Computed values

Q: What does DFT-PBEsol give for a neutral native H interstitial in epsilon-HfH2 in No. 139 (48 atoms/cell)?
A: The density of states within about 0.4 eV of the Fermi level is 0.196 states/eV per atom.

Task: estimate the DFT-r2SCAN result for orthorhombic CaPtGa (010) in No. 62 (film thickness 6.6 Å).
Answer: surface energy 1.1 J/m2

Q: What does DFT-PBEsol give for Nb substituting for Cr in MgCrO4 in Cmcm (25% Nb)?
A: The lattice constant a is 5.552 Å, the lattice constant b is 8.453 Å, the lattice constant c is 6.376 Å, the mean distance from the doped site to its 4 nearest neighbours is 1.838 Å and the change in volume per atom is 3.158 %.

Q: What does DFT-PBE give for cubic LaAu2Sn (110) in No. 225 (film thickness 5.1 Å)?
A: The density of states within about 0.2 eV of the Fermi level is 0.806 states/eV per atom.

Task: estimate the DFT (LDA) result for tetragonal HfZrO4 in No. 115.
Answer: calculated widest gap near the Fermi level 4.152 eV and calculated gap between filled and empty levels 4.152 eV

Task: estimate the rev-vdW-DF2 result for substitutional Co on the Ni site in monoclinic NiTe2 in No. 12 (doped at 1 in 8, biaxially strained by -0.75% in the (10-10) plane).
Answer: lattice constant a 6.799 Å, lattice constant b 3.808 Å, lattice constant c 5.082 Å, mean distance from the doped site to its 6 nearest neighbours 2.542 Å and change in volume per atom -0.164 %

Q: What does DFT-PBEsol give for rhombohedral AlIn2GaO6 in No. 146?
A: The electron effective mass is 0.22 m_e.

Task: estimate the DFT-PBEsol result for rhombohedral In2AsSb (11-20) in No. 160 (film thickness 11.2 Å).
Answer: calculated smallest direct gap 0.551 eV
In experiments on InAs0.50Sb0.50 (alloy, zinc blende, F-43m), the band gap is 0.11 eV (film, 5 K, magneto-infrared transmission).